First-principles data

[revPBE] nitinol austenite: C33 = 172 GPa, C44 = 47.6 GPa, C66 = 47.6 GPa; vs lab value: C44 40 GPa (B2)
[PBE0] BaSO4 (Pnma): E_form = -2.36 eV/atom; vs lab value: formation enthalpy -1473.2 kJ/mol, or -2.5448 eV/atom (298 K)
[BEEF-vdW] cubic Laves phase LuAl2 (#227): a-axis lattice constant = 7.739 angstrom; vs lab value: a = 7.743 Å (X-ray diffraction)
[QSGW] cotunnite-type stannous chloride, structure relaxed with r2SCAN+rVV10: calculated bandgap energy = 5.47 eV; vs lab value: band gap 3.9 eV
[PBE0] B11 ZrAg (#129): mean atomic volume = 20.1 Å³/atom; vs lab value: volume 19.85 Å³/atom (diffraction)
[B3LYP] Cr2SiO4 (Fddd): a-axis lattice constant = 5.703 angstrom, lattice constant b = 10.274 angstrom, length of lattice vector c = 11.166 angstrom; vs lab value: a = 5.7, b = 9.585, c = 11.165 Å (diffraction, on the paper's own axes)
[BEEF-vdW] cubic AuGa2 intermetallic (#225): a-axis lattice constant = 6.325 angstrom; vs lab value: a = 6.076 Å (C1)
[PBE0] half-Heusler TiPtSn (#216): calculated Eg^dir = 2.90 eV